{"formula": "In3Al2As5", "sg": "Imm2", "xc": "PET-MAD-S 1.6+D3(BJ) (machine-learned potential)", "remark": "without LO-TO splitting", "ω_max(Γ) [cm^-1]": 353}
{"formula": "Sn₃ZnSe₄", "sg": "No. 38", "xc": "PET-OMat-S (machine-learned potential)", "remark": "without LO-TO splitting", "ω_max(Γ) [cm^-1]": 174}
{"formula": "Ca₂Ag₃Au", "sg": "No. 166", "xc": "PBEsol", "density of electronic states g(E) within roughly 0.2 eV on either side of the Fermi level [states/eV per atom]": 0.621, "Hill-averaged shear modulus GH [GPa]": 20.99, "Young's modulus (Voigt–Reuss–Hill average) [GPa]": 57.42, "elastic stiffness coefficient c11 [GPa]": 105.5, "elastic stiffness coefficient c12 [GPa]": 59.84, "elastic stiffness coefficient c13 [GPa]": 52.95}
{"formula": "PbSiGe₄", "sg": "No. 9", "xc": "r2SCAN", "D_calc [g/cm^3]": 5.860, "mean NN distance [Å]": 2.461, "a [Å]": 7.136, "cell length b [Å]": 12.41, "unit-cell edge length c [Å]": 7.119, "lattice angle β of the conventional cell [degrees]": 109.1}
{"formula": "Ta₂W₂Se₆TeS", "sg": "No. 8", "xc": "rVV10", "density of electronic states g(E) within roughly 0.4 eV on either side of the Fermi level [states/eV per atom]": 0.504, "ω_max(Γ) of the simulation cell [cm^-1]": 337.7}
{"formula": "TaVGa₂", "sg": "No. 38", "case": "+1.6% biaxial strain in the (001) plane", "xc": "r2SCAN", "remark": "without LO-TO splitting", "ω_max(Γ) [cm^-1]": 301}
{"formula": "SrO (strontia)", "sg": "No. 194", "expt.": "SrO (Fm-3m): volume 14.99 Å³/atom (diffraction)", "xc": "rigid-ion Morse (force field)", "atomic volume [Å³ per atom]": 17.2}
{"formula": "InGeGaTe3", "sg": "I4mm", "case": "+2% biaxial strain in the (100) plane", "xc": "r2SCAN+SOC", "strain energy per atom [meV per atom]": 4.030, "half-trace of the in-plane stress tensor (compression negative) [GPa]": 1.212}